* ZnPb4Se2Te3 [#12], same cell size and shape as ZnHg4Se2Te3: HSE06 hybrid DFT calculated energy band gap 0.00 eV
* NbSn4S6Se4 [#156], [11-20], [1-100] shear strain component = +3.6%: r2SCAN meta-GGA calculated energy band gap 0.00 eV
* GaAl2N3 [#44]: WC calculated energy band gap 3.20 eV [expt.: GaAl2N3 (alloy, P63mc): band gap = 4.87 eV (film, optical transmittance and reflectance)]
* MnCo2Fe8 [#12]: PBEsol+DMFT calculated energy band gap 0.00 eV
* TaCu [R-3m]: HSE12s calculated energy band gap 0.00 eV
* SbSc3Se6 [P21/m]: N12-SX calculated energy band gap 1.61 eV
* Li2SrPH [#63]: evGW0@r²SCAN calculated energy band gap 2.72 eV
* B2PAs [#122], ε_[001] = -0.8%, uniaxial: DD-RSH-CAM calculated energy band gap 1.70 eV